Simulation summary

| Compound | Space group | System | lab value | Method | Remark | Result |
|---|---|---|---|---|---|---|
| tetragonal potassium nickel oxide K₂NiO₂ | I4/mmm | (001)-plane biaxial strain: -3% | - | r2SCAN | - | frequency of the lowest Γ-point optical mode (negative values denote imaginary frequencies) 89.37 cm⁻¹ |
| Ta3MnS6 | P63/mcm | - | - | PBE | - | near-Fermi-level density of states (DOS, window half-width ≈ 0.4 eV) 0.460 states/eV per atom |
| hexagonal ordered Sn₀.₅Si₀.₅O₂ | P6₃mc | - | - | SevenNet-0+D3(BJ) (machine-learned potential) | without LO-TO splitting | highest Γ-point phonon frequency 1147 cm⁻¹ |
| Al2Cu | P4/mmm | - | Al2Cu (I4/mcm): volume 14.96 Å³/atom (diffraction) | PBE | - | atomic volume 16.3 A^3/atom |
| hexagonal Au₂AlSn intermetallic | P-6m2 | uniaxially strained by -0.75% along [0001] | - | PBEsol | without LO-TO splitting | highest Γ-point phonon frequency 204 cm⁻¹ |
| monoclinic ordered Ga₀.₂₅Sc₀.₇₅N | C2/m | - | - | PBEsol | - | ⟨dNN⟩ (Ga site, 6-fold coordination) 2.193 angstrom |
| As | Pm-3m | - | - | LDA | doubtful | near-Fermi-level density of states (DOS, window half-width ≈ 0.2 eV) 0.405 states/eV per atom |
| monoclinic titanium tungsten carbide Ti₅WC₃ | Cm | - | - | PBEsol | - | ΔEf -0.64 eV per atom |
| hexagonal Na3Sb | P63/mmc | - | - | PBE+D3(BJ) | - | me* 0.06 m_e |
| monoclinic lithium scandium telluride LiScTe₄ | P2₁/c | - | - | LDA | - | atomic volume 27.0 A^3/atom |
| Sr2ZrTiO6 | I4/m | - | - | PBEsol | - | ΔEf -3.32 eV per atom |
| K3NaCr2O8 | P-3m1 | - | a = 5.858, c = 7.523 Å, density 2.767 g/cm³ (hexagonal) | PBEsol | - | length of lattice vector a 5.823 angstrom; c lattice constant 7.485 angstrom; D_calc 2.813 g cm⁻³; average distance from each atom to its closest neighbor 1.915 angstrom |
| Pb2TiTaO6 | P4/mmm | +0.8% uniaxial strain along [110] | - | SCAN | - | near-Fermi-level density of states (DOS, window half-width ≈ 0.2 eV) 0.276 states/eV per atom; spin polarization near the Fermi level 51.05 % |
| zinc-blende InAs | F-43m | - | volume 27.79 Å³/atom (diffraction) | PBEsol | - | atomic volume 28.2 A^3/atom |
| CuNi3 | I4/mmm | at 6 GPa | - | revPBE | - | net magnetization 0.39 Bohr magnetons per atom |
| cubic ordered Zr₀.₇₅Ti₀.₂₅O₂ | P-43m | - | - | PBEsol | - | length of lattice vector a 5.057 angstrom; D_calc 5.774 g cm⁻³; average distance from each atom to its closest neighbor 1.997 angstrom |
| tetragonal Au₄BN₂Cl | P4/mmm | - | - | PET-OMAD-S (machine-learned potential) | - | elastic constant C11 133.3 GPa; elastic constant C12 116.2 GPa; elastic constant C13 97.55 GPa; elastic constant C33 162.2 GPa; elastic constant C44 -6.00 GPa |
| rhombohedral silver bismuth sulphide (AgBiS₂) | R-3m | uniaxially strained by +1.2% along [11-20] | unstrained AgBiS2 (phase not stated): optical gap 0.9 eV (reflectivity) | PBE | - | theoretical electronic band gap 0.34 eV |
| GeBi3SbTe7 | P3m1 | +2.4% biaxial strain in the (0001) plane, other dimensions held | - | GLLB-SC | - | directionally averaged hole effective mass (harmonic mean) 0.302 m_e |
| Y2Sc3N5 | R-3m | -2% uniaxial strain along [0001] | - | PBEsol | - | atomic volume 12.3 A^3/atom |
| Sr3ZnFe2O6 | P4/mmm | - | - | PBEsol | - | net magnetization 0.53 Bohr magnetons per atom |
| hexagonal niobium monophosphide (NbP) | P-6m2 | (10-10)-plane biaxial strain: -0.75% | - | r2SCAN | - | frequency of the lowest Γ-point optical mode (negative values denote imaginary frequencies) 323.0 cm⁻¹ |
| tetragonal indium gold oxide InAuO | P4/mmm | - | - | MACE-MPA-0 (machine-learned potential) | - | frequency of the lowest Γ-point optical mode (negative values denote imaginary frequencies) -149.5 cm⁻¹ |
| cubic ordered In₀.₅Ga₀.₅ | Pm-3m | - | - | PBEsol | - | ΔEf 0.05 eV per atom |